DFT results

formula  space group  system  theory  remark  result  experiment
Hf5In3 (110)  P4/mmm  6.5 Å thick film  BLYP  doubtful: it includes the strain energy of another functional's geometry  specific surface energy 1.17 J m-2  -
Co5Ag3  P3m1  Zn_Co center (site 5 of 5), 5% Zn substitution  PBEsol  -  mean density of states in a window of roughly ±0.4 eV centred on EF 0.876 states/eV per atom; degree of spin polarisation around EF -62.08 %; total spin magnetic moment of the cell 30.93 μB; highest spin magnetic moment among all atomic sites 1.765 μB  -
Ba2Ca2PBiO  I4mm  neutral P vacancy, 35-atom cell, from the pure elements  r2SCAN+D3(BJ)-ATM  doubtful: it includes the strain energy of another functional's geometry  defect formation enthalpy ΔHf 4.11 eV  -
chalcopyrite BeGeAs2  -  -  LDA  -  calculated largest eigenvalue gap in the neighborhood of the Fermi level 0.602 eV; calculated HOMO-LUMO energy gap ΔEHL 0.602 eV  -
Ru4Cu3Al7  P4/mmm  -  HSE12s  -  bulk modulus B 172 GPa  -
Ni6CuIn5  P-6m2  Ga_In center (site 2 of 4), 1 of 15 replaced  HSE06  -  mean density of states in a window of roughly ±0.4 eV centred on EF 0.309 states/eV per atom  -
TiPd7  C2/m  Au_Pd center (next to 12 Pd), 1 of 28 replaced  r2SCAN+rVV10  -  ΔE_sub -0.18 eV  -
IrCu (001)  P4/nmm  14.0 Å thick film  r2SCAN+SOC  doubtful: it includes the strain energy of another functional's geometry  specific surface energy 3.49 J m-2  -
PtPdNi3  C2/m  Co_Pd center, 1 of 6 replaced  PBEsol  -  ΔE_sub 0.06 eV  -
Cd4TeSe2S  Cm  -  HSE06  -  V/N 29.6 A^3/atom  -
Mg4Zn4SeTe7  Pmm2  -  r2SCAN  -  formation energy -0.83 eV per atom  -
YInAl6N8  Pm  Pb_Al center (site 2 of 6), 1 of 12 replaced  r2SCAN  -  a-axis length 5.615 angstrom; length of lattice vector b 3.283 angstrom; lattice parameter c 10.73 angstrom; average distance from the dopant site to its 4 nearest neighbors 2.233 angstrom; per-atom volume change ΔV/V0 4.188 %  -
SnPt2S2Se4  P3m1  -  HSE06+D3(BJ)  -  calculated HOMO-LUMO energy gap ΔEHL 0.191 eV  -
V3RhPt4  Amm2  -  BEEF-vdW  doubtful: it includes the strain energy of another functional's geometry  formation energy referenced to the Amm2 phases of V3Rh5 and V3Pt5 -31.12 meV per atom  -
Zr6N7Br  R3  pair in the middle configuration  SOGGA  doubtful: the cells may differ in a second way, such as a distortion that only some of them made, so their differences needn't come from the stated change  binding energy Eb of the defect pair (negative for attraction) -2.556 eV  -
Sc2RuZn4 (100)  P4/nmm  16.7 Å thick film  TM  doubtful: it includes the strain energy of another functional's geometry  specific surface energy 1.91 J m-2  -
RhPt2Al4 (0001)  R-3m  13.7 Å thick film  HSE06  -  workfunction 4.28 eV  -
Zn3WN4  I-42m  -  optB88-vdW  -  calculated largest eigenvalue gap in the neighborhood of the Fermi level 2.140 eV; calculated HOMO-LUMO energy gap ΔEHL 2.140 eV  Zn3WN4 (Pmn21): band gap 4.0 eV (powder, diffuse reflectance)
PdSe  P42/m  Fe_Pd center (site 2 of 3), 1 of 16 replaced  r2SCAN  -  mean density of states in a window of roughly ±0.4 eV centred on EF 0.254 states/eV per atom; degree of spin polarisation around EF -38.76 %; total spin magnetic moment of the cell 2.495 μB; highest spin magnetic moment among all atomic sites 2.703 μB  -
Au2In6Sn  P-3m1  -  PBEsol  -  lowest Γ-point phonon frequency excluding acoustic modes (imaginary reported as negative) 27.57 cm-1  -
Ag3Cu2  I4/mmm  Li substituting for Cu, 1 in 10  r2SCAN  doubtful  mean density of states in a window of roughly ±0.4 eV centred on EF 0.242 states/eV per atom  -
In3Ga4P2As5  Cm  -  r2SCAN+D3(BJ)-ATM  -  V/N 24.1 A^3/atom  -
corundum-type In2O3  R-3c  V substituting for In, 1 in 16  HSE06  -  calculated largest eigenvalue gap in the neighborhood of the Fermi level 1.464 eV; calculated HOMO-LUMO energy gap ΔEHL 1.462 eV; total spin magnetic moment of the cell 2 μB; highest spin magnetic moment among all atomic sites 1.686 μB  undoped In2O3 (corundum (α), R-3c): optical gap 3.7 eV
Hf2Si  I4/mcm  Ta substituting for Hf, 1 in 16  PBEsol  -  mean density of states in a window of roughly ±0.4 eV centred on EF 0.437 states/eV per atom  -
AgSnMnTe3  P21/m  -  r2SCAN  -  mean density of states in a window of roughly ±0.4 eV centred on EF 0.315 states/eV per atom; degree of spin polarisation around EF 66.05 %; highest spin magnetic moment among all atomic sites 4.021 μB  -
Zn15In  P-6m2  Sn substituting for Zn (site 3 of 5), 1 in 45  r2SCAN  doubtful  ΔE_sub 1.08 eV  -
Li2MoOF5  Cm  neutral V_F center (site 2 of 3), supercell of 27 atoms  CAM-B3LYP  doubtful  calculated largest eigenvalue gap in the neighborhood of the Fermi level 5.310 eV  -
ZnGeN2  I-42d  (110) surface, 9.6 Å film  PBEsol  -  specific surface energy 1.87 J m-2  -
La2Fe2P2N  C2/m  -  PBEsol+DMFT  -  largest long-lived d-shell local moment in the paramagnetic state 0.482 μB; maximum equal-time d-shell moment 1.849 μB; quasi-particle mass in units of the bare band mass 1.416  -
Ta2MoZn  P4/mmm  neutral Ta_Zn center, supercell of 32 atoms  r2SCAN  -  average outward displacement of the defect's nearest neighbors 0.010 angstrom; greatest distance moved by any host atom 0.111 angstrom  -
Li2BaGeO4 (100)  I-42m  5.4 Å thick film  PBEsol  -  specific surface energy 0.76 J m-2  -
stannite-type Cu2HgSnSe4  -  Zn_Cu center, 1 of 8 replaced  r2SCAN  -  ΔE_sub -0.34 eV  -